DFT results

- rhombohedral Sb, at 2 GPa: PBEsol c-axis Drude plasma frequency 2.127 eV
- AgMo (P4/nmm, no. 129): PBEsol ΔEf 0.41 eV/atom
- C15 CaPt2: PET-OMat-S (machine-learned potential) cell volume per atom 19.1 A^3/atom
- O4SiTi (Cmmm, no. 65): PBE direction-averaged hole mass mh (harmonic mean) 1.924 m₀, Hill-averaged shear modulus GH 143.9 GPa, modulus of elasticity (Hill average) 358.9 GPa, Poisson's ratio (Hill) 0.247, polycrystalline P-wave velocity 10.18 km s⁻¹
- Ni3P (P6322): PBE ΔEf -0.17 eV/atom [experiment: Ni3P (I-4): formation enthalpy -50.2 kcal/mol (298 K)]
- Br3ILi4 (Pm-3m, no. 221): r2SCAN (remark: doubtful) direction-averaged hole mass mh (harmonic mean) 0.987 m₀
- hcp Ru (P63/mmc, no. 194), at 9 GPa: PBEsol cell volume per atom 13.0 A^3/atom [experiment: Ru (P63/mmc) at ambient pressure: volume 13.57 Å³/atom (diffraction)]
- Al2InN4Sc (P4mm, no. 99): PET-OMAD-S (machine-learned potential) lowest optical-branch frequency at the BZ center (negative for an imaginary mode) 14.03 cm-1
- GaBP2 (P3m1): PET-MAD-S 1.6 (machine-learned potential) cell volume per atom 15.7 A^3/atom
- C3Hf2Ti (P-3m1, no. 164), on the lattice of Ta2TiC3: PBEsol average distance from each atom to its closest neighbor 2.185 Å, Hf-site bond length averaged over the 6 nearest neighbours 2.225 Å
- IrCuAl3 (P3m1): PBEsol D_calc 7.373 g/cc, average distance from each atom to its closest neighbor 2.477 Å, unit cell dimension a 4.173 Å, c 5.029 Å, Ir-site bond length averaged over the 11 nearest neighbours 2.618 Å
- tetragonal C2La: PBEsol DOS within ~0.2 eV of EF 0.327 states/eV per atom, Fermi-surface average of vF 7.478 10⁵ m/s, Hill-averaged shear modulus GH 36.11 GPa, modulus of elasticity (Hill average) 96.89 GPa, elastic constant C11 142.6 GPa, elastic constant C12 93.28 GPa
- AlB2N2P (P3m1, no. 156), +1.5% biaxial strain in the (0001) plane: PBE0 calculated band gap 1.82 eV
- fluorite CdF2 (Fm-3m): r2SCAN conduction-band effective mass 0.39 m₀ [experiment: electron mass 0.4 m_e]
- Cu3Au-type Cu3Pt: PET-OMAD-S (machine-learned potential) (remark: without LO-TO splitting) highest optical phonon frequency at Γ 234 cm-1
- NiRuSi2Zr (I-4m2, no. 119): PET-OMAD-S (machine-learned potential) (remark: without LO-TO splitting) highest optical phonon frequency at Γ 508 cm-1